Formula	Symmetry	Case	Method	Remark	Result	observed
CSi₂Sn₅	Cmm2	-	DFT (r2SCAN)	-	ρ_calc 5.388 g/cm³; nearest-neighbor distance averaged over all atoms 2.275 Å; unit cell dimension a 7.378 Å; b-axis lattice constant 8.575 Å; c 6.448 Å; average Sn-site bond length (first coordination sphere) 2.707 Å	-
AgTi₂	I4/mmm	+2% uniaxial strain along [100]	GAM	-	electronic DOS in a window of about ±0.2 eV centered on the Fermi energy 0.684 states/eV per atom; mean carrier speed at the Fermi energy 3.224 10⁵ m/s; energy difference ΔE with respect to the unstrained lattice 1.476 meV atom⁻¹; uniaxial normal stress (compression negative) 2.372 GPa	-
YPd2P2	P4/mmm	-	DFT (PBEsol)	-	volume per atom 16.2 Å^3/atom	-
AgLiRuSc₃	I4/mmm	-	optB88-vdW	-	computed energy gap 0.00 eV	-
P₂Zn	Pna2₁	-	DFT (PBEsol)	-	formation energy per atom -0.25 eV atom⁻¹	P2Zn (phase not stated): formation enthalpy -101.7 kJ/mol (298 K, relative to white phosphorus)
SrO2	Immm	on the lattice of CaO2	HISS	without LO-TO splitting	highest-frequency Γ mode without LO–TO splitting 1085 cm-1	unstrained SrO2 (I4/mmm): highest zone-centre phonon 865 cm⁻¹ (powder, Raman)
In₂Rh	P4/mmm	-	SevenNet-0 (machine-learned potential)	-	second-order elastic constant C44 11.97 GPa; Poisson's ratio (Voigt–Reuss–Hill average) 0.407; vL (polycrystal) 3.679 km/s; polycrystalline transverse sound velocity 1.459 km/s; Debye characteristic temperature from elastic data 176.3 K	-
SiGe9	Cm	-	HSE12s	doubtful	average electron effective mass 0.13 m_0	-
AlGa₄NP₃Sb	Cm	-	PET-MAD-S 1.6 (machine-learned potential)	doubtful: the cell and its end members may not have kept one structure	energy of mixing ΔE_mix (reference states: Ga₄AlP₄Sb and Ga₄AlN₄Sb, both in space group Imm2) 60.08 meV atom⁻¹	-
AlGaSb₅Y₃	R3m	-	hybrid DFT (HSE06)	-	computed Eg^dir 0.790 eV; mh* (harmonic average over directions) 0.186 m_0	-
BrHTl	Immm	-	WC	without LO-TO splitting	highest-frequency Γ mode without LO–TO splitting 4089 cm-1	-
Ir₅Ta	Cmmm	-	DFT (r2SCAN)	without LO-TO splitting	highest-frequency Γ mode without LO–TO splitting 209 cm-1	-
Ni₅Sc	F-43m	-	HISS	-	computed energy gap 0.00 eV	-
AlTa₂Zn	Amm2	+2% biaxial strain in the (001) plane	hybrid DFT (HSE06)	-	volume per atom 16.7 Å^3/atom	-
Al₂Cr₃Mn	P4mm	-	DFT (PBEsol)	-	electronic DOS in a window of about ±0.2 eV centered on the Fermi energy 0.696 states/eV per atom	-
FH₂K₃	P-3m1	-	PBEsol+D3(BJ)	-	average high-frequency dielectric constant 2.536; polarization-averaged long-wavelength refractive index 1.592; extraordinary minus ordinary refractive index -0.017	-
H₂I₄KRb	I422	-	r2SCAN+D3(BJ)-ATM	-	formation energy per atom -1.05 eV atom⁻¹	-
Co₃Si	Pm-3m	+1.5% biaxial strain in the (111) plane, other dimensions held	MGGAC	-	electronic DOS in a window of about ±0.2 eV centered on the Fermi energy 0.695 states/eV per atom; mean carrier speed at the Fermi energy 2.997 10⁵ m/s; spin polarization P close to the Fermi level -17.20 %; largest on-site spin moment 1.453 Bohr magnetons	-
Hf2ZrSeS5	Cm	-	DFT (PBEsol)	-	volume per atom 22.4 Å^3/atom	-
TiAgZnAl	F-43m	-	HSE03+SOC	-	volume per atom 15.9 Å^3/atom	-
NaS₂TlZn	C2/m	-	DFT (r2SCAN)	-	static dielectric constant κ 11.4	-
Mg₅O₆Zn	P4/mmm	+3% biaxial strain in the (001) plane	DFT (PBEsol)	-	energy difference ΔE with respect to the unstrained lattice 14.46 meV atom⁻¹; average in-plane stress (tensile positive) 7.886 GPa	-
CsNa₂S₂SbSe₂	Fmm2	-	PET-OMat-S (machine-learned potential)	-	GH 7.50 GPa; Young's modulus E in the Hill approximation 19.41 GPa; maximum phonon frequency at Γ (simulation cell) 355.4 cm-1; energy of mixing ΔE_mix (reference states: CsNa₂SbSe₄ and CsNa₂SbS₄, both in space group I-42m) 1.943 meV atom⁻¹; Poisson's ratio (Voigt–Reuss–Hill average) 0.293; vL (polycrystal) 2.787 km/s	-
CoRuY₄	I422	-	optB88-vdW	-	electronic DOS in a window of about ±0.2 eV centered on the Fermi energy 1.179 states/eV per atom	-